orthorhombic tridymite (SiO2) (No. 20) by PBE0@PBE => calculated Eg (direct) 8.192 eV [measured: SiO2 (P42/mnm): optical gap 8.75 eV (single crystal, 290 K, optical absorption threshold)]
Ge2SiN4 (No. 9) by HSE06@PBE => calculated Eg (direct) 4.301 eV
SnScSbTe4, sheet by HSEsol => calculated Eg (direct) 0.824 eV
SnSiO4 (No. 4), +2.4% axial strain in the [100] direction by DFT-PBEsol => calculated Eg (direct) 2.594 eV
Tl3SbS3 (R3m) by B3PW91 => calculated Eg (direct) 2.589 eV
YAlTaNbO8 (No. 3) by PBE0@PBE => calculated Eg (direct) 6.223 eV
platinum cadmium oxide Pt3CdO6 (No. 65) by HSE06@PBE => calculated Eg (direct) 1.144 eV
SnSSe, sheet by HSE06@PBE => calculated Eg (direct) 1.256 eV
Sn3GeO4 (No. 8) by GLLB-SC => calculated Eg (direct) 2.918 eV
3C-SiC (F-43m), +2% uniaxial strain along [001], other dimensions held by HSE06@PBE => calculated Eg (direct) 5.711 eV [measured: unstrained SiC (cubic, F-43m): smallest direct gap 6.0 eV (300 K)]
Sn3S2Se4 (No. 156), ε = +1.5% along [1-100], all other strain components zero by PBE+D3 => calculated Eg (direct) 1.018 eV
Na2CaOF2 (No. 123), -0.5% axial strain in the [001] direction by HSE06@PBE => calculated Eg (direct) 3.759 eV
Sc2Ge2S5 (No. 164) by DFT-HSE06 => calculated Eg (direct) 1.368 eV
4H-GeC (No. 186), biaxially strained by -2% in the (0001) plane by GW (G₀W₀@PBE) => calculated Eg (direct) 4.428 eV
tungsten molybdenum selenide W3MoSe8 (No. 187) by HSEsol => calculated Eg (direct) 1.664 eV
Zn2SiO4 (No. 55) by HSE06@PBE => calculated Eg (direct) 4.241 eV [measured: Zn2SiO4 (willemite, R-3): band gap 5.4 eV]